According to r2SCAN+U, BeAl2VO6 in Pnma, No. 62 (remark: the magnetic order is undecided) has a highest magnetic moment on any atom of 0.79 Bohr magnetons, a saturation magnetic polarisation Js of 0.13 T and an energy by which FM order is favored over the best competing order of 0.0 meV per magnetic atom. At the r2SCAN+U level, Y2NiSiO6 in I-42d, No. 122 (remark: the magnetic order is undecided) shows a highest magnetic moment on any atom of 1.70 Bohr magnetons, a saturation magnetic polarisation Js of 0.00 T and an energy by which FM order is favored over the best competing order of -2 meV per magnetic atom. According to DFT-r2SCAN, SrLa in P-3, No. 147 (remark: the magnetic order is undecided) has a highest magnetic moment on any atom of 0.13 Bohr magnetons, a saturation magnetic polarisation Js of 0.03 T and an absolute value of the spin polarization at EF of 30 %. According to DFT-r2SCAN, CrGa4Ge in C2, No. 5 has a highest magnetic moment on any atom of 1.99 Bohr magnetons, a saturation magnetic polarisation Js of 0.00 T, an absolute value of the spin polarization at EF of 0.00 % and an energy by which FM order is favored over the best competing order of -13 meV per magnetic atom. According to r2SCAN+rVV10, CoGa2Se3 in C2/m, No. 12 has a highest magnetic moment on any atom of 1.73 Bohr magnetons, a saturation magnetic polarisation Js of 0.00 T, an absolute value of the spin polarization at EF of 0.00 % and an energy by which FM order is favored over the best competing order of -58 meV per magnetic atom. According to DFT-r2SCAN, Ba4CuN3 in P-6m2, No. 187 has a highest magnetic moment on any atom of 0.23 Bohr magnetons, a saturation magnetic polarisation Js of 0.00 T, an absolute value of the spin polarization at EF of 0.00 % and an energy by which FM order is favored over the best competing order of -5 meV per magnetic atom. According to DFT-r2SCAN, Mn5SiO12 in Cmmm, No. 65 has a highest magnetic moment on any atom of 2.39 Bohr magnetons, a saturation magnetic polarisation Js of 0.00 T and an energy by which FM order is favored over the best competing order of -49 meV per magnetic atom. At the DFT-r2SCAN level, NiPd5 in P-6m2, No. 187 (remark: the magnetic order is undecided) shows a highest magnetic moment on any atom of 1.16 Bohr magnetons, a saturation magnetic polarisation Js of 0.38 T and an absolute value of the spin polarization at EF of 73 %. At the DFT-r2SCAN level, BaV4TlAs4 in P4/mmm shows a highest magnetic moment on any atom of 1.29 Bohr magnetons, a saturation magnetic polarisation Js of 0.00 T, an absolute value of the spin polarization at EF of 0.00 % and an energy by which FM order is favored over the best competing order of -99 meV per magnetic atom. At the r2SCAN+rVV10 level, NiCrF6 in R-3, No. 148 shows a highest magnetic moment on any atom of 1.79 Bohr magnetons, a saturation magnetic polarisation Js of 0.00 T and an energy by which FM order is favored over the best competing order of -49 meV per magnetic atom. At the r2SCAN+U level, BaAl8V4O17 in P63/mmc, No. 194 shows a highest magnetic moment on any atom of 2.10 Bohr magnetons, a saturation magnetic polarisation Js of 0.00 T and an energy by which FM order is favored over the best competing order of -462 meV per magnetic atom. According to r2SCAN+rVV10, FePb2Sb in C2/m, No. 12 (remark: the magnetic order is undecided) has a highest magnetic moment on any atom of 2.84 Bohr magnetons, a saturation magnetic polarisation Js of 0.29 T, an absolute value of the spin polarization at EF of 11 % and an energy by which FM order is favored over the best competing order of 0.0 meV per magnetic atom. According to DFT-r2SCAN, Ba2ScCrN4 in Cmcm, No. 63 has a highest magnetic moment on any atom of 0.26 Bohr magnetons, a saturation magnetic polarisation Js of 0.08 T and an absolute value of the spin polarization at EF of 87 %. At the r2SCAN+U+rVV10 level, K4AgCuSiF12 in I41md, No. 109 shows a highest magnetic moment on any atom of 0.83 Bohr magnetons, a saturation magnetic polarisation Js of 0.00 T and an energy by which FM order is favored over the best competing order of -34 meV per magnetic atom. According to r2SCAN+U, LiCrBO3(OH) in Cc has a highest magnetic moment on any atom of 2.43 Bohr magnetons, a saturation magnetic polarisation Js of 0.00 T and an energy by which FM order is favored over the best competing order of -20 meV per magnetic atom. At the DFT-r2SCAN level, BaYGe2 in Cmcm (remark: the magnetic order is undecided) shows a highest magnetic moment on any atom of 0.11 Bohr magnetons, a saturation magnetic polarisation Js of 0.03 T and an absolute value of the spin polarization at EF of 7 %. At the r2SCAN+U level, Cu5FeIn6O13 in P-6m2 shows a highest magnetic moment on any atom of 3.82 Bohr magnetons, a saturation magnetic polarisation Js of 0.00 T and an energy by which FM order is favored over the best competing order of -201 meV per magnetic atom. At the DFT-r2SCAN level, MnZn2As2 in R-3m, No. 166 shows a highest magnetic moment on any atom of 4.30 Bohr magnetons, a saturation magnetic polarisation Js of 0.00 T, an absolute value of the spin polarization at EF of 0.00 % and an energy by which FM order is favored over the best competing order of -43 meV per magnetic atom. According to DFT-r2SCAN, Nb3Cr2In in Pmma, No. 51 has a highest magnetic moment on any atom of 2.36 Bohr magnetons, a saturation magnetic polarisation Js of 0.00 T and an absolute value of the spin polarization at EF of 0.00 %. According to r2SCAN+U, Li2NiMn3O8 in P4332 has a highest magnetic moment on any atom of 2.63 Bohr magnetons, a saturation magnetic polarisation Js of 0.60 T and an energy by which FM order is favored over the best competing order of -22 meV per magnetic atom. Experiment gives it an ordered moment of 2.8 μB (for Mn, at 5 K, by neutron diffraction, on a powder) and a saturation moment per atom of 0.4571 μB (cation-ordered cubic spinel, powder, 2 K, VSM magnetization isotherm). According to DFT-r2SCAN, Tl3Lu2CuCd3Zn3Mn2S13 in Cm, No. 8 has a highest magnetic moment on any atom of 4.16 Bohr magnetons, a saturation magnetic polarisation Js of 0.00 T and an energy by which FM order is favored over the best competing order of -104 meV per magnetic atom. According to r2SCAN+U, Ni3BBrO8 in R-3m, No. 166 has a highest magnetic moment on any atom of 1.67 Bohr magnetons, a saturation magnetic polarisation Js of 0.00 T and an energy by which FM order is favored over the best competing order of -4 meV per magnetic atom. At the DFT-r2SCAN level, Nb2FeCo in C2/m shows a highest magnetic moment on any atom of 2.59 Bohr magnetons, a saturation magnetic polarisation Js of 0.25 T and an energy by which FM order is favored over the best competing order of -11 meV per magnetic atom. At the DFT-r2SCAN level, SrW3 in P4/nmm, No. 129 shows a highest magnetic moment on any atom of 0.14 Bohr magnetons, a saturation magnetic polarisation Js of 0.03 T and an absolute value of the spin polarization at EF of 4 %. At the DFT-r2SCAN level, Y2Sc3Ni3 in Pbcm, No. 57 (remark: the magnetic order is undecided) shows a highest magnetic moment on any atom of 0.07 Bohr magnetons, a saturation magnetic polarisation Js of 0.05 T, an absolute value of the spin polarization at EF of 0.00 % and an energy by which FM order is favored over the best competing order of 1 meV per magnetic atom. According to r2SCAN+U, HfTiF7 in Amm2, No. 38 has a highest magnetic moment on any atom of 0.74 Bohr magnetons, a saturation magnetic polarisation Js of 0.00 T and an energy by which FM order is favored over the best competing order of -10.4 meV per magnetic atom. At the DFT-r2SCAN level, MnNiAl in I4mm shows a highest magnetic moment on any atom of 3.64 Bohr magnetons, a saturation magnetic polarisation Js of 0.00 T, an absolute value of the spin polarization at EF of 0.00 % and an energy by which FM order is favored over the best competing order of -8 meV per magnetic atom. According to DFT-r2SCAN, Y5C3P in Cmcm, No. 63 (remark: the magnetic order is undecided) has a highest magnetic moment on any atom of 0.11 Bohr magnetons, a saturation magnetic polarisation Js of 0.03 T and an absolute value of the spin polarization at EF of 12 %. At the r2SCAN+U level, RbSrFe3O6 in P21, No. 4 shows a highest magnetic moment on any atom of 3.72 Bohr magnetons, a saturation magnetic polarisation Js of 0.00 T and an energy by which FM order is favored over the best competing order of -273 meV per magnetic atom. At the r2SCAN+rVV10 level, Fe2ScSbS5 in P21, No. 4 shows a highest magnetic moment on any atom of 3.40 Bohr magnetons, a saturation magnetic polarisation Js of 0.00 T and an energy by which FM order is favored over the best competing order of -116 meV per magnetic atom. According to DFT-r2SCAN, Cr3Ti2S6 in R-3, No. 148 has a highest magnetic moment on any atom of 3.04 Bohr magnetons, a saturation magnetic polarisation Js of 0.72 T, an absolute value of the spin polarization at EF of 23 % and an energy by which FM order is favored over the best competing order of 21 meV per magnetic atom. According to DFT-r2SCAN, Ti3TcO8 in C222, No. 21 has a highest magnetic moment on any atom of 1.63 Bohr magnetons, a saturation magnetic polarisation Js of 0.00 T and an energy by which FM order is favored over the best competing order of -32 meV per magnetic atom.